Computed values

Crystal	Symmetry	System	experiment	Method	Remark	Result
magnesium cadmium zinc oxide (Mg2CdZn3O6)	P3m1	-	-	PBE	doubtful	average ε_∞ 4.861
spinel Hf3N4	-	-	-	PBE	doubtful	average ε_∞ 8.654; static refractive index n(0) averaged over directions 2.942
zincblende GaP	F-43m	-	electronic permittivity 9.08, refractive index 3.31 (typical value)	PBE+D3(BJ)	-	average ε_∞ 10.32; static refractive index n(0) averaged over directions 3.212; optical anisotropy Δn (n_e − n_o) 0.000
ScBN2	P3m1	-	-	PBEsol	-	average ε_∞ 7.709
Tl3AsS3	R3m	+2.25% shear strain between [0001] and [11-20]	-	PBEsol	doubtful	average ε_∞ 11.38; static refractive index n(0) averaged over directions 3.374
lead titanium oxide (PbTiO3)	I4/mcm	-	PbTiO3 (P4mm): electronic permittivity 6.25; PbTiO3 (tetragonal, P4mm): refractive index 2.75 (at 589 nm)	PBEsol	-	average ε_∞ 8.644; static refractive index n(0) averaged over directions 2.940
mercury indium gallium telluride (HgInGaTe4)	I-4	-	-	r2SCAN	doubtful	average ε_∞ 9.434; static refractive index n(0) averaged over directions 3.071
strontium titanium oxide (SrTiO3)	Amm2	-0.8% uniaxial strain along [100]	unstrained SrTiO3 (Pm-3m): electronic permittivity 5.8 (powder, infrared reflectivity fit)	PBEsol	doubtful: the cell may not be fully relaxed	average ε_∞ 6.161
2H-ZnSe	-	-	ZnSe (zincblende, F-43m): electronic permittivity 6.1	PBEsol	doubtful	average ε_∞ 7.272
indium gallium aluminum nitride (InGaAl2N4)	P-42m	-	-	LDA	-	average ε_∞ 5.618
LaAsO4	I41/amd	at 16 GPa	-	PBEsol	-	average ε_∞ 3.794; static refractive index n(0) averaged over directions 1.948; optical anisotropy Δn (n_e − n_o) 0.068
hafnium tin oxide (HfSn3O8)	Pmmm	+4.5% biaxial strain in the (010) plane	-	PBEsol	doubtful	average ε_∞ 5.095; static refractive index n(0) averaged over directions 2.257
calcium magnesium germanide (CaMgGe)	F-43m	-3% biaxial strain in the (111) plane, other dimensions held	-	PBEsol	doubtful	average ε_∞ 13.18; static refractive index n(0) averaged over directions 3.631
MgSiSb2	Pna21	-	-	PBEsol	doubtful	average ε_∞ 12.93; static refractive index n(0) averaged over directions 3.595
LiGaAsCl	I212121	-	-	PBE	doubtful	average ε_∞ 6.220; static refractive index n(0) averaged over directions 2.494
zinc tin oxide (ZnSnO3)	R3c	+3% biaxial strain in the (0001) plane	-	PBE	doubtful	average ε_∞ 5.497; static refractive index n(0) averaged over directions 2.345
Janus SnSSe	-	-	-	PBE+D3(BJ)	doubtful	average ε_∞ 10.19; static refractive index n(0) averaged over directions 3.193
zincblende AlSb	-	-	electronic permittivity 10.2 (optical dielectric constant), refractive index 3.4 (approximate)	PBE+D3(BJ)	-	average ε_∞ 11.65; static refractive index n(0) averaged over directions 3.413; optical anisotropy Δn (n_e − n_o) 0.000
Al2SbAs	P-4m2	-	-	PBE	doubtful	average ε_∞ 11.06; static refractive index n(0) averaged over directions 3.326
scandium aluminum nitride (ScAlN2)	P4/mmm	+3% biaxial strain in the (100) plane, other dimensions held	-	PBE	doubtful	average ε_∞ 9.277; static refractive index n(0) averaged over directions 3.046
Mg2Cd2SeTe3	Fmm2	+1.6% biaxial strain in the (001) plane	-	PBEsol	doubtful	average ε_∞ 6.828; static refractive index n(0) averaged over directions 2.613
indium aluminum nitride (InAlN2)	R3m	at 8 GPa	-	PBEsol	doubtful	average ε_∞ 6.329; static refractive index n(0) averaged over directions 2.516
rocksalt SrTe	-	-	-	PBEsol	-	average ε_∞ 6.234
3C-SiC	F-43m	+2.25% biaxial strain in the (110) plane	unstrained SiC (3C, F-43m): electronic permittivity 6.52 (300 K), refractive index 2.7 (at 500 nm)	PBEsol	-	average ε_∞ 7.242; static refractive index n(0) averaged over directions 2.691